DFT results

1. rhombohedral manganese phosphorus triselenide (space group R-3), isolated sheet, 2 monolayers: DFT (LDA) (remark: not the ground state) net magnetic moment μ 0.91 μB/atom
2. MnFe2 (space group P-3m1), (0001) surface, 9.7 Å film: DFT-PBEsol (remark: doubtful) net magnetic moment μ 1.34 μB/atom
3. hexagonal Cl3FeRb(10-10) (space group P6_3/mmc), film 12.2 angstroms in thickness: DFT (LDA) net magnetic moment μ 0.80 μB/atom
4. L10 CoNi, (110) facet, film 5.1 angstroms in thickness: DFT-PBEsol net magnetic moment μ 1.29 μB/atom
5. Fe<sub>2</sub>Co<sub>4</sub>Ni, slab cut parallel to the (100) plane, thickness t ≈ 10 Å (ordered-cell indices), Pt substitution at the outermost Co sites: DFT-r2SCAN net magnetic moment μ 1.76 μB/atom
6. orthorhombic Nb<sub>2</sub>WVO<sub>8</sub> (space group Cmm2), (010) facet, film 3.4 angstroms in thickness: DFT-PBEsol (remark: not the ground state) net magnetic moment μ 0.16 μB/atom
7. MnNiAs (space group F-43m): DFT-PBEsol net magnetic moment μ 1.33 μB/atom
8. NiFe, slab cut parallel to the (110) plane, ~10 Å thick, outermost Fe replaced by Al: WC net magnetic moment μ 1.04 μB/atom
9. hexagonal ordered FeSe<sub>0.5</sub>Te<sub>0.5</sub> (space group P-6m2), (11-20) facet, film 7.8 angstroms in thickness: DFT-PBE net magnetic moment μ 0.79 μB/atom
10. tetragonal ordered Na<sub>2</sub>FeZn<sub>0.5</sub>Cd<sub>0.5</sub>As<sub>2</sub> (space group I-42m): DFT-PBEsol (remark: not the ground state) net magnetic moment μ 0.53 μB/atom
11. L21 MnNi<sub>2</sub>Sb, (110) facet, film 4.2 angstroms in thickness: WC net magnetic moment μ 1.20 μB/atom
12. NiIr3 (space group Pm-3m): DFT (LDA) net magnetic moment μ 0.29 μB/atom
13. monoclinic MnFeGe<sub>2</sub> (space group P2<sub>1</sub>), (100) facet, film 13.9 angstroms in thickness: DFT-PBE net magnetic moment μ 0.91 μB/atom
14. TaMoO4 (space group P21/c): DFT-PBE net magnetic moment μ 0.49 μB/atom
15. tetragonal CoNiAlIn (space group I4/mmm): DFT-PBEsol net magnetic moment μ 0.16 μB/atom
16. Co8IrAg2Cu (space group Pm): DFT-r2SCAN net magnetic moment μ 1.27 μB/atom
17. tetragonal CaMn<sub>2</sub>Ge<sub>2</sub> (space group I4/mmm), (100) facet, film 5.9 angstroms in thickness: DFT (LDA) net magnetic moment μ 1.07 μB/atom
18. TiCrN2 (space group P-6): RPBE net magnetic moment μ 0.05 μB/atom
19. cubic CoNiSi (space group F-43m), (110) facet, film 3.8 angstroms in thickness: DFT-PBEsol net magnetic moment μ 0.46 μB/atom
20. CsCl-type AlFe: DFT-PBE net magnetic moment μ 0.33 μB/atom
21. FeGe2 (space group I4/mcm), (101) surface, 9.4 Å film: DFT-PBEsol (remark: not the ground state) net magnetic moment μ 0.46 μB/atom
22. NiAs-type VP (space group P63/mmc), (10-10) surface, 8.1 Å film: MS2 (remark: doubtful) net magnetic moment μ 0.30 μB/atom
23. FePt, (110) film, about 8 Å thick, with Ni for the outermost Fe: vdW-DF-cx net magnetic moment μ 1.12 μB/atom
24. Cu2MnSnS4 (space group Fmm2): DFT-HSE06 net magnetic moment μ 0.62 μB/atom; vs measured: Cu2MnSnS4 (I-42m): saturation moment per atom 0.5875 μB (in a saturating field, 1.4 K, vibrating-sample magnetometry)
25. hexagonal VPBr (space group P6<sub>3</sub>mc), isolated sheet, 3 monolayers: PBE+D3(BJ) net magnetic moment μ 0.14 μB/atom
26. tetragonal LiMnAs (space group P4/nmm), (100) facet, film 9.6 angstroms in thickness: DFT-PBEsol (remark: not the ground state) net magnetic moment μ 0.73 μB/atom
27. hexagonal YFeNi<sub>3</sub>Pt (space group P-6m2): DFT-r2SCAN net magnetic moment μ 0.73 μB/atom
28. tetragonal CoNiIn<sub>2</sub> (space group P4/mmm), (110) facet, film 8.6 angstroms in thickness: DFT (LDA) net magnetic moment μ 0.06 μB/atom
29. orthorhombic MnCoSi (space group Pnma), (001) facet, film 10.2 angstroms in thickness: DFT-PBE net magnetic moment μ 1.21 μB/atom
30. bcc iron (space group Im-3m), (111) facet, film 8.9 angstroms in thickness: DFT-PBE net magnetic moment μ 2.45 μB/atom
31. α-Sr<sub>2</sub>VO<sub>4</sub>, (001) facet, film 19.2 angstroms in thickness: revPBE net magnetic moment μ 0.13 μB/atom
32. monoclinic Pd<sub>2</sub>Ni<sub>5</sub> (space group C2/m), (100) facet, film 12.0 angstroms in thickness: DFT-PBEsol net magnetic moment μ 0.61 μB/atom